First-principles data

Compound  Symmetry  Case  Method  Remark  Result  experiment
RbInGeBr₆  P312, trigonal  -  r²SCAN  -  density 3.721 g/cm^3; mean NN distance 2.795 angstrom; length of lattice vector a 7.130 angstrom; c-axis length 7.626 angstrom; ⟨dNN⟩ (In site, 6-fold coordination) 2.699 angstrom  -
strontium magnesium molybdate (Sr₂MgMoO₆)  I4/m, tetragonal  -  HSE  -  density 5.313 g/cm^3; mean NN distance 2.058 angstrom; length of lattice vector a 5.552 angstrom; c-axis length 7.939 angstrom; ⟨dNN⟩ (Mg site, 6-fold coordination) 2.065 angstrom  a = 5.571, c = 7.923 Å (298 K, neutron powder diffraction)
Al3Si2N3O4  I-4m2  -  r²SCAN  -  density 3.815 g/cm^3; mean NN distance 1.817 angstrom; length of lattice vector a 3.518 angstrom; c-axis length 17.10 angstrom; average distance from the Al site to its first coordination shell 2.399 angstrom  -
In₄Co₄BiSb₃ (indium cobalt bismuth antimonide)  P4̄3m, cubic  +1% uniaxial strain along [110]  r²SCAN  -  density 8.847 g/cm^3; mean NN distance 2.655 angstrom; shortest Bi nearest-neighbour distance 2.743 angstrom; maximum first-shell bond length around bismuth 3.105 angstrom; mean ε_trans -0.322 %  -
intermetallic ZnPd₂Cu  Fm3̄m, cubic  -1.6% biaxial strain in the (110) plane  r²SCAN  -  density 10.71 g/cm^3; mean NN distance 2.556 angstrom; shortest Cu nearest-neighbour distance 2.558 angstrom; maximum first-shell bond length around copper 2.607 angstrom; strain component in the direction normal to (110) 1.362 %  -
copper (Cu)  -  +1.5% biaxial strain in the (110) plane  r²SCAN  -  density 9.066 g/cm^3; mean NN distance 2.500 angstrom; shortest Cu nearest-neighbour distance 2.500 angstrom; maximum first-shell bond length around copper 2.566 angstrom; strain component in the direction normal to (110) -1.114 %  unstrained Cu (fcc, Fm-3m): density = 8.9 g/cm³ (298 K)
intermetallic TiRu  P4/mmm, tetragonal  -  r²SCAN  -  density 8.580 g/cm^3; mean NN distance 2.655 angstrom; length of lattice vector a 3.066 angstrom; c-axis length 3.067 angstrom; ⟨dNN⟩ (Ru site, 13-fold coordination) 2.813 angstrom  -
ordered Zn₀.₅Cd₀.₅Te  Pmc2₁, orthorhombic  -  r²SCAN  -  density 5.655 g/cm^3; mean NN distance 2.696 angstrom; length of lattice vector a 4.451 angstrom; unit-cell parameter b 7.769 angstrom; c-axis length 7.354 angstrom; ⟨dNN⟩ (Zn site, 4-fold coordination) 2.662 angstrom  -
Heusler Co₂MnTi  -  -  r²SCAN  doubtful  density 7.325 g/cm^3; mean NN distance 2.533 angstrom; length of lattice vector a 5.849 angstrom; ⟨dNN⟩ (Ti site, 8-fold coordination) 2.533 angstrom  -
ScZr₂Si (scandium zirconium silicide)  I4̄m2, tetragonal  -  r²SCAN  -  density 5.302 g/cm^3; mean NN distance 2.937 angstrom; length of lattice vector a 4.153 angstrom; c-axis length 9.278 angstrom; ⟨dNN⟩ (Si site, 12-fold coordination) 3.054 angstrom  -
Li2BaCaAs2  P-3m1  -  HSE  -  density 4.005 g/cm^3; mean NN distance 2.826 angstrom; length of lattice vector a 4.529 angstrom; c-axis length 7.962 angstrom; ⟨dNN⟩ (As site, 3-fold coordination) 2.632 angstrom  -
intermetallic Ti₃Ru₄Ta  Pmmm, orthorhombic  -  r²SCAN  -  density 10.26 g/cm^3; mean NN distance 2.656 angstrom; length of lattice vector a 3.088 angstrom; unit-cell parameter b 4.375 angstrom; c-axis length 8.732 angstrom; ⟨dNN⟩ (Ta site, 8-fold coordination) 2.683 angstrom  -
intermetallic Mg₂MnHf₃Ir₆  Immm, orthorhombic  -  r²SCAN  -  density 15.56 g/cm^3; mean NN distance 2.741 angstrom; length of lattice vector a 4.484 angstrom; unit-cell parameter b 6.338 angstrom; c-axis length 13.46 angstrom; ⟨dNN⟩ (Mn site, 14-fold coordination) 2.924 angstrom  -
Pb4F4I3Br  I4mm  -  r2SCAN+rVV10  -  density 7.445 g/cm^3; mean NN distance 2.794 angstrom; length of lattice vector a 5.923 angstrom; c-axis length 17.36 angstrom; average distance from the Pb site to its first coordination shell 2.542 angstrom  -
Mg2GeO4  Fd-3m  +1.2% uniaxial strain along [001]  r²SCAN  -  density 4.372 g/cm^3; mean NN distance 1.865 angstrom; shortest Mg nearest-neighbour distance 2.057 angstrom; maximum first-shell bond length around magnesium 2.079 angstrom; mean ε_trans -0.330 %  unstrained Mg2GeO4 (spinel, Fd-3m): density = 4.38 g/cm³
SrAgSn  Imm2  -  r²SCAN  -  density 6.379 g/cm^3; mean NN distance 3.034 angstrom; length of lattice vector a 4.946 angstrom; unit-cell parameter b 7.760 angstrom; c-axis length 8.525 angstrom; ⟨dNN⟩ (Sn site, 4-fold coordination) 2.937 angstrom  -
intermetallic FeNiPt₈  P2/m, monoclinic  -  GGA-PBEsol  -  density 19.36 g/cm^3; mean NN distance 2.639 angstrom; length of lattice vector a 4.727 angstrom; unit-cell parameter b 2.737 angstrom; c-axis length 11.21 angstrom; conventional unit cell angle β 97.96 deg  -
MgBe₂Zn₂Se₅ (magnesium beryllium zinc selenide)  R3m, rhombohedral  -  r²SCAN  -  density 4.455 g/cm^3; mean NN distance 2.343 angstrom; length of lattice vector a 3.894 angstrom; c-axis length 48.36 angstrom; average distance from the Se site to its first coordination shell 2.384 angstrom  -
ordered ZnSe₀.₅Te₀.₅  I4̄2d, tetragonal  -  r²SCAN  -  density 5.487 g/cm^3; mean NN distance 2.512 angstrom; length of lattice vector a 5.890 angstrom; c-axis length 11.77 angstrom; ⟨dNN⟩ (Zn site, 4-fold coordination) 2.552 angstrom  -
ramsdellite titania  -  at 20 GPa  HSE  -  density 5.116 g/cm^3; mean NN distance 1.920 angstrom; shortest Ti nearest-neighbour distance 1.912 angstrom; maximum first-shell bond length around titanium 2.048 angstrom; ΔV/V -23.91 %  TiO2 (TiO2-R (ramsdellite), Pnma) at ambient pressure: density = 3.87 g/cm³
WTe2  C2/m  -  r2SCAN+rVV10  -  density 9.157 g/cm^3; mean NN distance 2.747 angstrom; length of lattice vector a 14.84 angstrom; unit-cell parameter b 3.497 angstrom; c-axis length 6.288 angstrom; conventional unit cell angle β 102.7 deg  WTe2 (Pmn21): density = 9.43 g/cm³
LaCuTe (lanthanum copper telluride)  P4/nmm, tetragonal  -  r²SCAN  -  density 6.538 g/cm^3; mean NN distance 3.143 angstrom; length of lattice vector a 4.446 angstrom; c-axis length 8.483 angstrom; ⟨dNN⟩ (Cu site, 8-fold coordination) 3.118 angstrom  -
ordered ZrCuGe₀.₅Si₀.₅P  P4̄m2, tetragonal  -  r²SCAN  -  density 6.346 g/cm^3; mean NN distance 2.523 angstrom; length of lattice vector a 3.606 angstrom; c-axis length 9.504 angstrom; ⟨dNN⟩ (P site, 8-fold coordination) 2.566 angstrom  -
Ga₇P₂Bi₃Sb₂  R3m, rhombohedral  -  r²SCAN  -  density 6.111 g/cm^3; mean NN distance 2.560 angstrom; length of lattice vector a 4.269 angstrom; c-axis length 73.38 angstrom; ⟨dNN⟩ (Bi site, 4-fold coordination) 2.687 angstrom  -
intermetallic MgScCo₂Ni₂  Imm2, orthorhombic  -  r²SCAN  -  density 6.306 g/cm^3; mean NN distance 2.522 angstrom; length of lattice vector a 4.741 angstrom; unit-cell parameter b 4.913 angstrom; c-axis length 6.885 angstrom; average distance from Ni to its 6 nearest neighbors 2.435 angstrom  -
GaAl2Sb3  Imm2  -  r²SCAN  -  density 4.611 g/cm^3; mean NN distance 2.666 angstrom; length of lattice vector a 4.366 angstrom; unit-cell parameter b 13.09 angstrom; c-axis length 6.163 angstrom; ⟨dNN⟩ (Sb site, 4-fold coordination) 2.671 angstrom  -
ordered Zr₂.₅Ti₀.₅Sn  I4/mmm, tetragonal  -  r²SCAN  -  density 7.124 g/cm^3; mean NN distance 3.121 angstrom; length of lattice vector a 6.241 angstrom; c-axis length 8.873 angstrom; average distance from Ti to its 12 nearest neighbors 3.126 angstrom; average distance from Zr to its 12 nearest neighbors 3.126 angstrom  -
intermetallic YSc₃Ag₆  Amm2, orthorhombic  -  r²SCAN  -  density 7.241 g/cm^3; mean NN distance 2.919 angstrom; length of lattice vector a 5.006 angstrom; unit-cell parameter b 5.011 angstrom; c-axis length 15.93 angstrom; average distance from Sc to its 14 nearest neighbors 3.166 angstrom  -
Zr₄PtGe (zirconium platinum germanide)  I422, tetragonal  -  r²SCAN  -  density 8.669 g/cm^3; mean NN distance 2.827 angstrom; length of lattice vector a 6.597 angstrom; c-axis length 5.568 angstrom; ⟨dNN⟩ (Pt site, 10-fold coordination) 2.835 angstrom  -
ordered In₀.₅Ga₀.₅Sb₀.₅As₀.₅  P4/nmm, tetragonal  -  r²SCAN  -  density 6.618 g/cm^3; mean NN distance 2.764 angstrom; length of lattice vector a 5.658 angstrom; c-axis length 5.975 angstrom; average distance from Sb to its 5 nearest neighbors 2.810 angstrom; average distance from As to its 5 nearest neighbors 2.859 angstrom  -
NaScO₂ (sodium scandium oxide)  I4̄2d, tetragonal  -  r²SCAN  -  density 2.739 g/cm^3; mean NN distance 2.074 angstrom; length of lattice vector a 5.181 angstrom; c-axis length 9.031 angstrom; ⟨dNN⟩ (Sc site, 4-fold coordination) 1.984 angstrom  -
PtZnGe₄N₄  P4₂/mcm, tetragonal  -  HSE  -  density 3.176 g/cm^3; mean NN distance 1.728 angstrom; length of lattice vector a 6.476 angstrom; c-axis length 15.13 angstrom; average distance from the Ge site to its first coordination shell 1.619 angstrom  -